CdIn4Sb4Se (Cm) / DFT-HSE06 / calculated band gap 0.45 eV
HfTi₂N (C222₁, #20), (131) slab, slab: large / RPBE / adsorption energy of H by RPBE -1.267 eV
Mg₅Pt₃ (C2/m, #12), neutral Pt vacancy (VPt) / DFT-r2SCAN / change of the net moment by a vacancy 0.00 μB
Sm₂Ta₃O₈S₂ (Pbam, #55), (021) slab / DFT-r2SCAN / surface energy 1.06 J/m²
GdTaO4 (P2/c) / DFT-HSE06 / volume 12.7 Å³ per atom [measured: volume = 12.61 Å³/atom (diffraction)]
Cu₉Au₂Ge (P4/mmm, #123) / DFT-r2SCAN / density 11.23 g/cm³ / energy above competing phases 14 meV/atom / cohesive energy 3.82 eV/atom / states at Fermi level 0.30 per eV per atom
AuZn5 (P-62m) / DFT-r2SCAN / shear modulus 55 GPa / Young's modulus 142 GPa
W₇Mo₂₄Pt (Fm3̄m, #225) / DFT-r2SCAN / bulk modulus 282 GPa
CuNiPdO₄ (Imma, #74) / DFT-r2SCAN / shear modulus 47 GPa / Young's modulus 129 GPa
Cu₄BiP₁₀ (R3m, #160), (0001) slab / DFT-r2SCAN / surface energy 0.70 J/m²
SrTe₂ (I4/mcm, #140) / r²SCAN+rVV10 / bulk modulus 37 GPa
Ca₄₇TiSn₁₆O₁₆ (I4/mmm, #139) / DFT-r2SCAN / volume 22.2 Å³ per atom
CsTaS3 (P63mc) / r²SCAN+rVV10 / density 4.95 g/cm³ / energy above competing phases 13 meV/atom / cohesive energy 5.03 eV/atom
PrNiSi₂ (Cmcm, #63), (150) slab, spin-restricted / DFT-PBEsol / work function 3.95 eV
In₂AsSe (P4/mmm, #123), (110) slab / DFT-r2SCAN / surface energy 0.34 J/m²
Sm₃Au₃Sb₄ (I4̄3d, #220), (110) slab / r²SCAN+rVV10 / surface energy 1.21 J/m²